| Formula | Symmetry | Method | Enthalpy of formation [eV per atom] | lab value |
|---|---|---|---|---|
| C15 Rh2Lu | - | vdW-DF-cx | -0.73 | - |
| åkermanite (dicalcium magnesium disilicate) | - | vdW-DF-cx | -3.07 | formation enthalpy = -3866 kJ/mol (molten-borate solution calorimetry) |
| AlB2-type scandium diboride | - | r2SCAN | -0.90 | formation enthalpy = -307 kJ/mol (AlB2 type, solution calorimetry) |
| CdEuGeS4 | Ama2, no. 40 | r2SCAN+D4 | -1.16 | - |
| wurtzite beryllium oxide | P63mc, no. 186 | revPBE+D3 | -2.65 | formation enthalpy = -599 kJ/mol, or -3.1 eV/atom (298 K) |
| AlB2-type lutetium diboride | - | HSEsol | -0.75 | - |
| NiWO4 | P2/c | rev-vdW-DF2 | -1.81 | formation enthalpy = -1127 kJ/mol, or -1.947 eV/atom |
| zero-dimensional perovskite tetracesium lead hexabromide | - | r2SCAN+rVV10 | -1.80 | - |